Computed values

When the (010) surface of In3Al2NP4 [Cm] (5.9 Å film) is calculated with HSE12+SOC, the calculated bandgap is 1.79 eV.
When the (11-20) surface of In3Al2N2P3 [R3m] (5.7 Å film) is calculated with HSE06, the calculated bandgap is 1.49 eV.
We ran PBEsol on Mg3Pd(11-20) surface [P6_3/mmc, #194] (6.9 Å thick layer) and found that its calculated bandgap is 0.00 eV.
We ran HSE06 on ScAlInGaO6 [R3, #146] and found that its calculated bandgap is 4.78 eV.
We ran r²SCAN-L on Cd2Hg2ZnS5 [I-4m2] and found that its calculated bandgap is 0.72 eV.
When CrFe2Pd8(100) surface [C2/m, #12] (13.2 Å thick layer) is calculated with HISS (remark: not the ground state), the calculated bandgap is 0.00 eV.
We ran HSE06 on Ru3Ir2NiAl2(110) surface [P4/mmm, #123] (5.8 Å thick layer) and found that its calculated bandgap is 0.00 eV.
We ran HSE06 on Mg5PdIn2 [I4/mmm, #139] and found that its calculated bandgap is 0.00 eV.
We ran r²SCAN+SOC on WB4(10-10) surface [P6_3/mmc, #194] (10.2 Å thick layer) and found that its calculated bandgap is 0.00 eV.
We ran HISS+SOC on RuGeSi(001) surface [P4/nmm, #129] (10.7 Å thick layer) and found that its calculated bandgap is 0.00 eV.
We ran HSE06 on the (11-20) surface of Ga2Al2NP3 [R3m] (5.5 Å film) and found that its calculated bandgap is 1.45 eV.
When La5NiTe2(010) surface [Pbam, #55] (18.8 Å thick layer) is calculated with HSE06, the calculated bandgap is 0.00 eV.
We ran PBEsol on MgLaZn [P-62m, #189] and found that its calculated bandgap is 0.00 eV.
We ran HISS on a slab cut parallel to the (10-10) plane of WCr2 (~8 Å thick, outermost Cr replaced by Mo) and found that its calculated bandgap is 0.00 eV.
When Ac2S2Te(11-20) surface [P-3m1, #164] (9.7 Å thick layer) is calculated with r2SCAN, the calculated bandgap is 2.31 eV.
As measured, ScNbO4 (P2/c) has an optical gap of 4.8 eV (from a fit with excitons, not a Tauc plot, at room temperature, by diffuse reflectance, on a powder). When ScNbO4(100) surface [C2/m, #12] (12.3 Å thick layer) is calculated with r²SCAN+D3(BJ), the calculated bandgap is 3.47 eV.
We ran HSE06 on Ti6Pb2O(10-10) surface [P-3m1, #164] (20.6 Å thick layer) and found that its calculated bandgap is 0.00 eV.
We ran HISS on HfZr3CN3(110) surface [P4mm, #99] (11.4 Å thick layer) and found that its calculated bandgap is 0.00 eV.
Experimentally, MnNi3 (ordered fcc, Pm-3m) has a band gap of 0 eV (metallic, no gap). We ran PBEsol on MnNi3 [R-3m, #166] and found that its calculated bandgap is 0.00 eV.
We ran PBEsol on CsSrCl3(100) surface [P4/mbm, #127] (11.6 Å thick layer) and found that its calculated bandgap is 4.70 eV.
We ran LDA on Mg3HfTi2N6 [C2/m, #12] and found that its calculated bandgap is 0.47 eV.
We ran HSE06 on YWN3 [C2/m, #12] and found that its calculated bandgap is 1.32 eV.
We ran HSE06 on Hf2TaIr(110) surface [P4/mmm, #123] (4.6 Å thick layer) and found that its calculated bandgap is 0.00 eV.
When Ru2CoCu(11-20) surface [P-6m2, #187] (7.8 Å thick layer) is calculated with HSEsol, the calculated bandgap is 0.00 eV.